Compound	Symmetry	Method	Remark	Highest zone-center phonon frequency [cm⁻¹]	observed
CaHOBr	#186	PET-OMAD-S (machine-learned potential)	without LO-TO splitting	3556	-
HfNb$_{3}$PtIn	#1	r²SCAN	without LO-TO splitting	227	-
ordered AlP$_{0.6}$As$_{0.4}$	#160	r²SCAN	without LO-TO splitting	471	-
ordered Sn$_{0.25}$Si$_{0.125}$Ge$_{0.625}$	#8	r²SCAN	without LO-TO splitting	378	-
GeSi$_{5}$C$_{6}$	#25	r²SCAN	without LO-TO splitting	912	-
Sr$_{2}$FeAuP$_{2}$	#187	PET-OMat-S (machine-learned potential)	not the ground state; without LO-TO splitting	278	-
Rh2O3(II)-type In$_{2}$O$_{3}$	-	PET-OMat-S (machine-learned potential)	without LO-TO splitting	579	In2O3 (cubic bixbyite, Ia-3): highest zone-centre phonon = 636.2 cm⁻¹ (single crystal, 10 K, Raman spectroscopy)
Ga$_{3}$B$_{4}$As$_{7}$	#160	r²SCAN	without LO-TO splitting	665	-